Computed values

Formula	Space group	System	Method	Remark	Cell volume per atom [Å3/atom]	experiment
rhombohedral Sb₃Se₄	R-3m	-1.2% uniaxial strain parallel to [11-20]	vdW-DF	-	30.5	-
Cd8SeTe7	Pmm2	-	Stillinger-Weber (force field)	-	33.1	-
monoclinic Zn₃SbI₃	Pm	-	SG4	-	33.4	-
Fe4Co3	I4/mmm	-	DFT (PBEsol)	-	11.0	-
orthorhombic CoNi₃Ge₂Si₂	Amm2	-	DFT (PBEsol)	-	11.9	-
Ba6Se4S	C2/m	-2% biaxial strain in the (100) plane	PET-OMat-S (machine-learned potential)	-	38.6	-
orthorhombic TiPtAu₇	Imm2	-	EAM (force field)	doubtful: it relaxed to a cell whose proportions differ from the given one's by over 8%	17.0	-
tetragonal Cd₃Hg₂S₃Te₂	I-4m2	-	PET-OMAD-S (machine-learned potential)	-	28.5	-
rhombohedral Sc₃IrO₆	R-3	(0001)-plane biaxial strain: +0.5%	DFT (PBEsol)	-	11.6	-
RbCuC2	P42/mmc	-	SevenNet-0 (machine-learned potential)	-	25.7	volume 25.13 Å³/atom (diffraction)
hexagonal lithium antimonide	P6₃/mmc	-	DFT (PBEsol)	-	19.3	volume 19.88 Å³/atom (diffraction)
orthorhombic V₅Rh₆Ni	Immm	-3% uniaxial strain parallel to [100]	PET-MAD-S 1.6 (machine-learned potential)	-	13.2	-
tetragonal V₂CrIr₉	P4/mmm	-	HSE12	-	13.7	-
ScZrP2	P4/mmm	-	DFT (PBEsol)	-	17.9	-
monoclinic HfZr₂STe₅	Cm	(001)-plane biaxial strain: -1%	rev-vdW-DF2	-	28.7	-
cubic BaSrCrNbO₆	F-43m	magnetic ordering: ferromagnetic	r2SCAN meta-GGA	-	12.7	-
cubic AuCu	Pm-3m	-	DFT (PBEsol)	-	14.2	AuCu (P4/mmm): volume 14.39 Å³/atom (diffraction)
trigonal CsGeBiCl₆	P312	-	HSE06 hybrid DFT	-	37.3	-
Mn3Fe2Co2	Fmmm	+1.6% uniaxial strain along [001]	PET-OMat-S (machine-learned potential)	-	11.3	-
tetragonal Na₂ZnSiSe₄	I-4	pressure: 6 GPa	DFT (PBEsol)	-	21.1	-
cubic lead tetrafluoride (PbF₄)	I-43m	-	DFT-LDA	-	12.6	PbF4 (I4/mmm): volume 14.48 Å³/atom (diffraction)
hexagonal NiSnPd₃Al	P-6m2	-	DFT (PBEsol)	-	14.8	-
tetragonal SrIrGe₃	I4mm	-	r2SCAN meta-GGA	-	20.3	-
monoclinic HgPbZn₂S₃Se	Cm	-	DFT (PBEsol)	-	25.4	-